First-principles data

| Crystal | Space group | System | Method | Remark | Result | measured |
|---|---|---|---|---|---|---|
| HfTaN2 | P-6m2 | - | LDA | - | near-Fermi-level density of states (DOS, window half-width ≈ 0.2 eV) 0.306 states/eV per atom; mean magnitude of the group velocity on the Fermi surface 5.177 10⁵ m/s | - |
| TiTaCu₂ | P-6m2, #187 | - | r2SCAN+SOC | doubtful | mean magnitude of the group velocity on the Fermi surface 2.589 10⁵ m/s | - |
| AuAlGa | F-43m | 1 + 1 superlattice | GGA-PBEsol | - | near-Fermi-level density of states (DOS, window half-width ≈ 0.4 eV) 0.291 states/eV per atom; modulus of rigidity (Hill average) 28.47 GPa; isotropic Young's modulus in the Voigt–Reuss–Hill (VRH) scheme 78.31 GPa; maximum phonon frequency at Γ (simulation cell) 231.8 1/cm; directionally averaged bare plasma frequency 7.834 eV; orientationally averaged ρλ figure of merit 10.05 10⁻¹⁶ Ω m² | - |
| YNiSb | F-43m | - | PET-OMAD-S (machine-learned potential) | without LO-TO splitting | highest-frequency Γ mode without LO–TO splitting 201 1/cm | - |
| rock-salt LiI | - | - | LAK | - | volume 28.5 Å^3/atom | volume = 27.00 Å³/atom (diffraction) |
| AlBAs2 | P-4m2 | +1% biaxial strain in the (001) plane | PET-OMAD-S (machine-learned potential) | - | volume 18.3 Å^3/atom | - |
| AlB2-type ScB2 | P6/mmm | at 3 GPa | r²SCAN | - | calculated bandgap energy 0.00 eV | ScB2 (P6/mmm) at ambient pressure: band gap = 0 eV (a metal, no gap) |
| AlPb3 | Pm-3m | - | GGA-PBE | - | maximum phonon frequency at Γ (simulation cell) 89.61 1/cm | - |
| rock-salt TiC | Fm-3m | +1.6% biaxial strain in the (110) plane, other dimensions held | GGA-PBEsol | - | calculated bandgap energy 0.00 eV | - |
| chalcopyrite LiInTe₂ | - | - | LDA | - | volume 31.1 Å^3/atom | - |
| Mo₃Ni | Pm-3m, #221 | - | LDA | - | near-Fermi-level density of states (DOS, window half-width ≈ 0.2 eV) 0.802 states/eV per atom; mean magnitude of the group velocity on the Fermi surface 5.439 10⁵ m/s | - |
| HfPtSi | F-43m, #216 | biaxial ε∥ = +1.2%, (001) plane | GGA-PBEsol | - | volume 18.6 Å^3/atom | unstrained HfPtSi (Pnma): volume = 15.91 Å³/atom (diffraction) |